Calculated properties

r2SCAN predicts that CaCdF4 [P4/mmm] has a density of 4.742 g/cm³, a mean distance to the nearest neighbour of 2.349 Å, a mean distance from Ca to its 8 nearest neighbours of 2.353 Å and a mean distance from Cd to its 8 nearest neighbours of 2.349 Å.

AM05 predicts that Rb2CdGeS4 [I-4] has an electron effective mass of 0.39 electron masses.

r2SCAN gives HfCo5 [Cmmm] a formation energy of -0.08 eV per atom.

r2SCAN predicts that orthorhombic MoCo5RhGa [Pmmm, #47] (remark: doubtful) has a magnetic moment of 0.69 μB per atom.

r2SCAN predicts that tetragonal In2GaNAs2 [I-4m2, #119] has a volume of 21.8 Å³ per atom.

MACE-MPA-0 (machine-learned potential) predicts that La4Lu2O9 [P-3m1] has a lowest optical phonon at the zone centre (negative if imaginary) of 40.70 cm⁻¹.

HSE06+D3(BJ) gives Si3GeS4Se4 [P1] an electron effective mass of 0.76 electron masses.

rVV10 gives rhombohedral Sn3TeSe5 [R3, #146] ((0001)-plane biaxial strain: -1.5%) an energy relative to the unstrained cell of 3.510 meV/atom and a mean in-plane stress, positive in tension of -1.379 GPa.

MACE-MPA-0 (machine-learned potential) gives tetragonal LiAgSO4 [I-4, #82] a volume of 14.8 Å³ per atom.

HSE06 predicts that SnPtS2Se2 [P-3m1] has a calculated band gap of 0.81 eV.

PET-OMat-S+D3(BJ) (machine-learned potential) gives monoclinic ScBiO4 [P2/c, #13] a shear modulus (Hill average) of 63.61 GPa, a Young's modulus (Hill average) of 165.7 GPa, a Poisson's ratio (Hill average) of 0.302, a longitudinal speed of sound in a polycrystal of 5.735 km/s, a transverse speed of sound in a polycrystal of 3.053 km/s and an elastic Debye temperature of 433.1 K.

r2SCAN predicts that tetragonal K2MoOBr5 [I4mm, #107] has a formation energy of -1.58 eV per atom.

r2SCAN gives hexagonal Ca2Cu2SiGe [P-6m2, #187] a density of states within about 0.2 eV of the Fermi level of 0.749 states/eV per atom.

r2SCAN gives RuRhZnSn [F-43m] a density of states within about 0.2 eV of the Fermi level of 0.285 states/eV per atom and a mean Fermi velocity of 7.939 10⁵ m/s.

r2SCAN predicts that hexagonal SnCu [P6/mmm, #191] has a density of states within about 0.2 eV of the Fermi level of 0.387 states/eV per atom and an energy relative to the P63/mmc structure of 107.7 meV/atom.

r2SCAN predicts that cubic CaPdF6 [Fm-3m, #225] (+3% (111) biaxial strain, out-of-plane dimension fixed) (remark: without LO-TO splitting) has a highest zone-center phonon of 592 cm⁻¹.

r2SCAN+rVV10 gives YSc3Zn4 [P4/mmm] (remark: doubtful: it includes the strain energy of another functional's geometry) a formation energy of -0.40 eV per atom.

PBEsol predicts that rhombohedral SrGeS2 [R-3m, #166] has an electron effective mass of 0.27 electron masses.

PBEsol predicts that trigonal CsNaAg2Se2 [P-3m1, #164] has a shear modulus (Hill average) of 15.92 GPa, a Young's modulus (Hill average) of 41.31 GPa, an elastic constant C11 of 83.84 GPa, an elastic constant C12 of 37.54 GPa, an elastic constant C13 of 23.27 GPa and an elastic constant C33 of 28.06 GPa.

HSE12s predicts that orthorhombic In2Ga3N5 [Imm2, #44] has a calculated band gap of 1.72 eV. Experiment gives In2Ga3N5 (alloy, P63mc) a band gap of 2.05 eV (film, optical transmission).

HISS predicts that VPt3 [Pm-3m] (+1.5% uniaxial strain along [001]) has a lowest optical phonon at the zone centre (negative if imaginary) of 120.0 cm⁻¹.

MACE-MPA-0 (machine-learned potential) gives tetragonal molybdenum monoboride (+1.6% (100) biaxial strain, out-of-plane dimension fixed) a lowest optical phonon at the zone centre (negative if imaginary) of 129.1 cm⁻¹.

PBEsol predicts that triclinic CuAgCdSiSe2Te2 [P1, #1] (remark: doubtful: the gap is so narrow that the bands may be inverted) has an electron effective mass of 0.05 electron masses.

MACE-MPA-0 (machine-learned potential) predicts that trigonal Ag2BiGaO4 [P-3m1, #164] has an elastic constant C44 of 15.00 GPa, a Poisson's ratio (Hill average) of 0.391, a longitudinal speed of sound in a polycrystal of 4.114 km/s, a transverse speed of sound in a polycrystal of 1.738 km/s and an elastic Debye temperature of 234.7 K.